| compound | symmetry | system | functional | calculated energy gap [eV] | experimental value |
|---|---|---|---|---|---|
| Sn2TiS2Se4 | P-3m1 | - | rev-vdW-DF2 | 0.16 | - |
| stannite-type HgCu2GeS4 | - | -1.5% uniaxial strain along [110] | PBE0 | 1.91 | unstrained HgCu2GeS4 (high-temperature orthorhombic, Pmn21): band gap = 1.6 eV |
| Cd3BeO4 | I-42m | - | HISS | 2.52 | - |
| MoCu2Br6 | R-3 | -1.2% biaxial strain in the (0001) plane | PBEsol+SOC | 0.00 | - |
| Zr2LaKO6 | Imm2 | - | hybrid DFT (HSE06) | 5.28 | - |
| Na2SiTeO6 | R3 | - | hybrid DFT (HSE06) | 5.26 | - |
| RuSrP | P4/nmm | - | hybrid DFT (HSE06) | 0.00 | - |
| AuCuLaGe2 | F222 | - | hybrid DFT (HSE06) | 0.00 | - |
| ZrZnF6 | R-3 | +1.6% uniaxial strain along [0001] | hybrid DFT (HSE06) | 8.78 | - |
| Rb2MnCl4Br2 | I4/mmm | on the lattice of K2MnCl4Br2 | DFT (r2SCAN) | 0.75 | - |
| AlGa3BP5 | R3m | - | hybrid DFT (HSE06) | 1.61 | - |
| AlCo4Nb | F-43m | +1.5% uniaxial strain along [001], other dimensions held | DFT (r2SCAN) | 0.00 | - |
| ordered Mg0.75Zn0.25O | Pm-3m | -1.5% uniaxial strain along [111] | r2SCANh | 4.04 | - |
| Al4In2P3Sb3 | P3m1 | - | hybrid DFT (HSE06) | 0.31 | - |
| AlZr2C | R3m | - | rev-vdW-DF2 | 0.00 | - |
| MgTe2 | Pnnm | - | hybrid DFT (HSE06) | 1.44 | - |
| ordered Cd0.5Hg0.5O | R-3m | - | r2SCANh | 1.56 | - |
| TaNiP2 | P6_3/mmc | - | PBEsol+DMFT | 0.00 | - |
| SnCaF6 | P312 | at 16 GPa | QSGW | 11.85 | - |
| Ag2LaLiP2 | P-3m1 | - | hybrid DFT (HSE06) | 0.56 | - |
| SnFeRuZr | F-43m | +0.8% uniaxial strain along [110] | hybrid DFT (HSE06) | 1.22 | - |
| VZr2C3 | P-3m1 | on the lattice of Ta2VC3 | PBEsol+DMFT | 0.00 | - |
| ordered GeSe0.75S0.25 | Cm | - | DFT (PBEsol) | 0.83 | GeSe0.75S0.25 (alloy, Pnma): band gap = 1.27 eV (nanostructure, diffuse reflectance) |
| PdHf5 | P4/mmm | - | hybrid DFT (HSE06) | 0.00 | - |
| Mn3CrHf2 | R-3m | +1.5% uniaxial strain along [1-100], other dimensions held | DFT (PBEsol) | 0.00 | - |
| NiK2Cl4 | P4/mmm | on the lattice of K2PtCl4 | DFT (PBEsol) | 0.56 | - |
| PdO2F2 | P-1 | - | hybrid DFT (HSE06) | 2.15 | - |
| Hg3STeSe | Cc | - | DFT-LDA | 0.00 | - |
| ordered AlP0.4As0.6 | I-4m2 | on the lattice of Ga5P2As3 | DFT (r2SCAN) | 1.75 | - |
| Ga2CuAsS2 | I-4m2 | - | HISS | 1.70 | - |
| Bi2Te5 | C2/m | - | HSE06+D3(BJ) | 0.69 | - |
| cubic perovskite ZrBaO3 | - | - | HSE12 | 5.21 | band gap = 5.1 eV (powder, UV-vis diffuse reflectance) |